Calculated properties

HSE12s gives AgRh8 [#139] (with the lattice vectors of Pt8Ag) a calculated electronic band gap of 0.0 eV.
HSE06 hybrid DFT gives SnK2As2 [#72] (under uniaxial strain of +1.6% in the [010] direction, other dimensions fixed) a calculated electronic band gap of 1.6 eV.
r2SCAN meta-GGA gives CoRhAs2 [P-3m1] an E_form of -0.3 eV/atom.
PET-OMat-S (machine-learned potential) predicts that VZrHf2N4 [#47] (with the lattice vectors of Hf2ZrTiN4) has a K0 of 233 GPa.
DFT-LDA gives Cr2ScB6 [#191] (remark: doubtful: it includes the strain energy of another functional's geometry) an E_form of -0.5 eV/atom.
BEEF-vdW gives ordered Zr3Co2Si1.5Ge1.5 [#38] a DOS within ~0.4 eV of EF of 0.803 states/eV per atom.
rev-vdW-DF2 gives ZnP2 [#160] (with the lattice vectors of HgP2) a stiffness matrix element C33 of 11.64 GPa, a stiffness matrix element C44 of 1.68 GPa and a Poisson's ratio (Voigt–Reuss–Hill average) of 0.208.
r2SCAN meta-GGA gives Sn4Ti6Zr [#166] an E_form of -0.4 eV/atom.
HSE06 hybrid DFT predicts that CdGa2SnAs4 [I-42m] has a calculated electronic band gap of 0.6 eV.
DFT (PBEsol) gives Ca6SbP5 [#157] a V/N of 25 Å^3/atom.
DFT (PBEsol) gives HfGeO4 [#65] an elastic-constant Debye temperature TD of 569.6 K.
MS-PBEl predicts that Pt3RuZr2Si4 [#115] (under 20 GPa pressure) has a V/N of 15 Å^3/atom.
DFT (PBEsol) gives Cu2ErLaSi2 [#164] a lattice constant a of 4.152 Å, a c lattice constant of 7.693 Å, a density of 7.077 g/cc and a mean nearest-neighbor separation of 2.616 Å.
DFT (PBEsol) gives InAl3N2P2 [Cmm2] an E_form of -0.6 eV/atom.
SevenNet-l3i5 (machine-learned potential) gives NiCo4Ru [#38] a K0 of 208 GPa.
rev-vdW-DF2 gives CdLiBr3 [#12] a calculated electronic band gap of 2.6 eV.
HSE06 hybrid DFT predicts that V2Si [#139] has a calculated electronic band gap of 0.0 eV.
PET-OMat-S (machine-learned potential) predicts that AlAgPtMo [#216] has a V/N of 16 Å^3/atom.
r2SCAN+D3(BJ) gives In2STe2 [#10] an average distance from the In site to its 6 nearest neighbors of 2.915 Å.
rev-vdW-DF2 gives ordered WSe1.25S0.75 [#8] an E_form of -0.7 eV/atom.
HISS predicts that AlMn2B2 MAB phase (remark: doubtful) has a V/N of 9 Å^3/atom. When AlMn2B2 (Cmmm) is measured, the volume is 9.35 Å³/atom (diffraction).
DFT (PBEsol) gives RhCoNi2Ag2 [Cm] a DOS within ~0.2 eV of EF of 1.196 states/eV per atom, a DOS spin polarization near EF of -57.34 % and a largest local magnetic moment (spin contribution) of 1.851 Bohr magnetons.
HSE06 hybrid DFT predicts that MgLa2Cu3Al4 [P-4m2] (-1.2% biaxial strain in the (100) plane) has a DOS within ~0.2 eV of EF of 0.508 states/eV per atom.
PET-OMat-S (machine-learned potential) predicts that MnMgO2 [#11] (shear strain of +2.25% between the [100] and [010] directions) has an E_strained − E_unstrained of 1.215 meV atom⁻¹ and a σ_shear of 1.653 GPa.
DFT-LDA gives Li4NI [P4/nmm] (remark: without LO-TO splitting) a highest optical phonon frequency at Γ of 715 cm^-1.
DFT-LDA gives PS3F [Pc] a conduction-band effective mass of 1.84 m_e.
DFT-LDA predicts that ZnSnAsP [I212121] (+1.2% uniaxial strain along [100]) has a calculated Eg^dir of 0.156 eV.
r2SCAN meta-GGA predicts that Ni6HfGe6 [#191] ((0001) in-plane biaxial strain of -0.75%) has a strain perpendicular to the (0001) plane of 0.394 %.
rSCAN predicts that AlMn2Ti [#123] (remark: doubtful) has a DOS within ~0.2 eV of EF of 0.421 states/eV per atom, a Fermi-surface average of vF of 2.908 10⁵ m/s, a DOS spin polarization near EF of -44.25 % and a largest local magnetic moment (spin contribution) of 2.196 Bohr magnetons.
r2SCAN meta-GGA predicts that TaVPt8 [Cmmm] (remark: doubtful: the k-mesh, or the interpolation on it, may be too coarse) has a DOS within ~0.2 eV of EF of 1.067 states/eV per atom.
BLYP gives GaNiTi4N2 [#187] (-0.5% axial strain in the [1-100] direction) a DOS within ~0.2 eV of EF of 0.750 states/eV per atom.
DD-RSH-CAM gives alpha-SnSe [#62] (shear strain of +3.6% between the [100] and [010] directions) a calculated electronic band gap of 1.0 eV. In experiments on unstrained SnSe (orthorhombic GeS type, Pnma), the band gap is 0.9 eV.